{"formula": "Au2FeMn2", "sg": "I4/mmm, no. 139", "xc": "DFT-r2SCAN", "maximum local magnetic moment [μB]": 3.91, "μ0M [T]": 0.00, "Fermi-level spin polarization magnitude [%]": 0.00, "energy advantage of parallel spin alignment over the best alternative arrangement [meV per magnetic atom]": -23}
{"formula": "Pt3CsO6", "sg": "Cmcm, no. 63", "case": "(011) facet", "xc": "DFT-r2SCAN", "surface energy γ [J/m^2]": 0.49}
{"formula": "SrPd3O4", "sg": "Pm-3n", "xc": "r2SCANh", "calculated bandgap energy [eV]": 0.00, "measured": "band gap 0.22 eV (cubic NaPt3O4-type, ceramic, transport measurements)"}
{"formula": "C3S2", "sg": "Cmce", "xc": "r2SCAN+rVV10", "formation enthalpy [eV per atom]": 0.66}
{"formula": "Y2VO8P", "sg": "I-4m2, no. 119", "xc": "DFT-r2SCAN", "mean atomic volume [A^3/atom]": 12.7}
{"formula": "Au2Ir2Cr3", "sg": "I4/mmm, no. 139", "case": "(001) facet", "xc": "DFT-r2SCAN", "surface energy γ [J/m^2]": 0.87}
{"formula": "RaTiO3", "sg": "R3m", "case": "(10-11) surface", "xc": "r2SCAN+rVV10", "remark": "may be polar", "surface energy γ [J/m^2]": 1.45}
{"formula": "ordered BaGe0.5Si1.5", "sg": "Pnma, no. 62", "xc": "DFT-HSE06", "calculated smallest direct band-gap energy Eg,dir [eV]": 1.24, "calculated Eg^SOC [eV]": 1.14}
{"formula": "Sc2Cs3H9", "sg": "R-3c, no. 167", "xc": "DFT-r2SCAN", "shear modulus [GPa]": 8, "Young's modulus E [GPa]": 21}
{"formula": "Ba5Ge4S3", "sg": "P21/m", "xc": "DFT-r2SCAN", "mean atomic volume [A^3/atom]": 32.8}
{"formula": "Ga2ZnGeP4", "sg": "I-4, no. 82", "case": "without spin polarization", "xc": "DFT-r2SCAN", "density [g/cm^3]": 4.15, "cohesion energy [eV per atom]": 3.47}
{"formula": "Rh2SrO4", "sg": "Pnma, no. 62", "xc": "DFT-r2SCAN", "net magnetic moment μ [Bohr magnetons per atom]": 0.00}